{"formula": "Ti2BaKO6", "sg": "Fm-3m", "xc": "DFT (PBEsol)", "net magnetic moment [μB/atom]": 0.08}
{"formula": "La2PdAl6", "sg": "P-3m1", "xc": "PET-MAD-S 1.6 (machine-learned potential)", "lowest optical phonon at the zone centre (negative if imaginary) [cm⁻¹]": 77.21}
{"formula": "Ir8PdPt", "sg": "P4/m", "xc": "r2SCAN+SOC", "density of states within about 0.4 eV of the Fermi level [states/eV per atom]": 1.020}
{"formula": "InZrLu2", "sg": "P4/mmm", "case": "on the lattice of Sc2ZrIn", "xc": "LDA (VWN)", "remark": "doubtful", "mean Fermi velocity [10⁵ m/s]": 3.121}
{"formula": "MgNaRbO2", "sg": "C2/c", "case": "at 10 GPa", "xc": "HSE12", "calculated smallest direct gap [eV]": 5.547}
{"formula": "VYO4", "sg": "P4/nbm", "xc": "DFT (PBEsol)", "density [g/cm³]": 4.910, "mean distance to the nearest neighbour [Å]": 1.834, "lattice constant a [Å]": 5.405, "lattice constant c [Å]": 4.719, "mean distance from the Y site to its 6 nearest neighbours [Å]": 2.351, "lab value": "VYO4 (I41/amd): density 4.22 g/cm³ (298 K)"}
{"formula": "Ta2O5", "sg": "C2/m", "case": "+1% biaxial strain in the (100) plane", "xc": "DFT (PBEsol)", "volume [Å³/atom]": 18.2, "lab value": "unstrained Ta2O5 (Pmmm): volume 12.73 Å³/atom (diffraction)"}
{"formula": "Zn2Mg2Na4SbAs3", "sg": "Fmm2", "xc": "AM05", "hole mass (harmonic mean over directions) [m_e]": 0.097}
{"formula": "Ca2AsPS6", "sg": "R3", "case": "+1% biaxial strain in the (0001) plane", "xc": "rVV10", "volume [Å³/atom]": 24.8}
{"formula": "MoSiGe", "sg": "P3212", "xc": "hybrid DFT (HSE06)", "remark": "without LO-TO splitting", "highest zone-center phonon frequency [cm-1]": 370}
{"formula": "ZnSrO2", "sg": "P3_121", "xc": "DFT (PBEsol)", "mean electronic relative permittivity": 4.007, "long-wavelength refractive index (mean over directions)": 2.002, "birefringence (extraordinary less ordinary index)": 0.007}
{"formula": "Al2Ru5Ta2Ti", "sg": "P4/mmm", "xc": "DFT (r2SCAN)", "lattice constant a [Å]": 3.091, "lattice constant c [Å]": 15.24, "density [g/cm³]": 11.05, "mean distance to the nearest neighbour [Å]": 2.630}
{"formula": "PbGe2", "sg": "Cm", "xc": "hybrid DFT (HSE06)", "density of states within about 0.4 eV of the Fermi level [states/eV per atom]": 0.073}
{"formula": "Ni2PdRuSi8", "sg": "P4/mmm", "xc": "DFT (PBEsol)", "phonon-limited resistivity at 300 K [μΩ cm]": 17.4}
{"formula": "InCu3Mg4", "sg": "P4/mmm", "xc": "DFT (PBEsol)", "density of states within about 0.2 eV of the Fermi level [states/eV per atom]": 0.280}
{"formula": "Al3Fe4", "sg": "I4/mmm", "case": "+4.5% uniaxial strain along [001], other dimensions held", "xc": "DFT (PBEsol)", "remark": "without LO-TO splitting", "highest zone-center phonon frequency [cm-1]": 329}